First-principles data

Crystal  Symmetry  Case  Theory  Remark  Result  observed
CuMgPt6  No. 225  -  WC  doubtful  density of electronic states g(E) within roughly 0.2 eV on either side of the Fermi level 0.822 states/eV per atom  -
ordered Mg0.25Cd0.25Zn0.5S  No. 121  -0.75% [110] uniaxial strain  r2SCAN  -  lowest ω_opt(Γ) (< 0 if imaginary) 76.13 cm^-1; mean clamped-ion dielectric constant 4.976; directionally averaged long-wavelength refractive index 2.231  -
F2SeTh  No. 59  -  MS0  -  orientationally averaged effective hole mass (harmonic average) 0.522 m_0  -
CdAs2  I4122  at 4.5 GPa  HSE06@PBE  -  theoretical energy band gap 0.8 eV  CdAs2 (I4122) at ambient pressure: band gap = 1.0 eV (approximate value, crystalline)
AlAs2Ga2P  No. 156  -  GFN1-xTB (tight binding)  -  elastic stiffness coefficient c44 28.28 GPa; ν_H 0.276; Vickers hardness H_V from an empirical formula 4.744 GPa; speed of sound (longitudinal, polycrystalline) 4.913 km s⁻¹; shear sound speed (polycrystalline) 2.732 km s⁻¹; θ_D from elastic constants 319.3 K  -
Cd2In3MgSc6  No. 12  -  HSE06  doubtful: the cell and its end members may not have kept one structure  excess enthalpy over a mechanical mixture of P4/mmm MgSc2In and P4/mmm CdSc2In 3.555 meV/atom  -
NbS (niobium(II) sulfide)  No. 187  -  SCAN  -  density of electronic states g(E) within roughly 0.4 eV on either side of the Fermi level 0.579 states/eV per atom  -
ordered Sc0.2Ga0.4Al0.4N  No. 160  -  GW (G0W0@HSE06)  -  theoretical energy band gap 4.2 eV  -
delafossite CuInO2  R-3m  +1% uniaxial strain along [0001]  PBEsol  -  cell volume per atom 14 Å^3/atom  unstrained CuInO2 (R-3m): volume = 13.60 Å³/atom (diffraction)
ZrW2Mo5  I4/mmm  -  mBEEF  -  density of electronic states g(E) within roughly 0.2 eV on either side of the Fermi level 0.516 states/eV per atom  -
Hf2S2Se4Sn  No. 156  +3% (0001) biaxial strain  r2SCAN+rVV10  -  theoretical minimum direct band gap 1.574 eV  -
GeS (germanium(II) sulfide)  No. 198  -  BLYP  -  cell volume per atom 26 Å^3/atom  GeS (Pnma): volume = 20.54 Å³/atom (diffraction)
Ca2OSe  No. 122  -  PBEsol  without LO-TO splitting  highest Γ-point phonon frequency 429 cm^-1  -
RhRu  No. 141  -  PBEsol  -  density of electronic states g(E) within roughly 0.2 eV on either side of the Fermi level 1.194 states/eV per atom; average v_F 5.058 10⁵ m/s; orientationally averaged unscreened plasma frequency 8.742 eV; ħω_p,ab 9.003 eV; unscreened plasma frequency along c 8.194 eV; ρ_0λ averaged over transport directions 4.025 10⁻¹⁶ Ω m²  -
Cd2MgSTe2  Imm2  -  HSE06  -  theoretical energy band gap 1.8 eV  -
ordered Mg0.2Cd0.2Hg0.6S  No. 160  -  PET-MAD-S 1.6 (machine-learned potential)  -  B_0 56 GPa  -
Ga2S4Sb  No. 87  +2.4% (001) biaxial strain  PBEsol  without LO-TO splitting  highest Γ-point phonon frequency 383 cm^-1  -
BeHg3Mg2Te6  No. 156  using the Mg2BeCd3Te6 cell parameters  LDA  -  theoretical energy band gap 0.0 eV  -
LaSiZn  No. 194  -  HSE06  -  B_0 80 GPa  -
TmSc2O4I  P4/mmm  -  SevenNet-l3i5 (machine-learned potential)  -  cell volume per atom 16 Å^3/atom  -
Ca2Os2Ge2C  C2/m  -  r2SCAN+SOC  -  density of electronic states g(E) within roughly 0.2 eV on either side of the Fermi level 0.332 states/eV per atom  -
CrNb6  No. 12  -1% [100] uniaxial strain  GFN1-xTB (tight binding)  -  cell volume per atom 17 Å^3/atom  -
Ga4Lu2Mn3Ni  No. 21  -  HSE06  not the ground state  theoretical energy band gap 0.0 eV  -
C49 zirconium disilicide  -  -  PET-OMat-S (machine-learned potential)  -  lowest ω_opt(Γ) (< 0 if imaginary) 148.8 cm^-1  -
Al2Pt5Zn  No. 65  -  HISS  -  theoretical energy band gap 0.0 eV  -
MgSe2  No. 166  +3.6% (0001) biaxial strain  r2SCAN  -  cell volume per atom 26 Å^3/atom  -
GaB2As3  P3m1  on the lattice of GaB2P3  PBEsol  -  theoretical energy band gap 0.0 eV  -
AsCa2MgSb  No. 36  -  r2SCAN  -  first-shell Sb bond distance (max.) 3.281 angstrom  -
C5GeSi5Sn  No. 156  -  PBEsol  -  theoretical energy band gap 0.0 eV  -
BiCaClMg  No. 166  -  PET-OMAD-S+D3(BJ) (machine-learned potential)  -  elastic stiffness coefficient c44 31.66 GPa; ν_H 0.265  -
NiO6SeSr  No. 149  pressure: 2 GPa  HSE06  -  theoretical energy band gap 3.1 eV  -
SrCuPtGe2  I-4m2  -  HSE06  -  cell volume per atom 19 Å^3/atom  -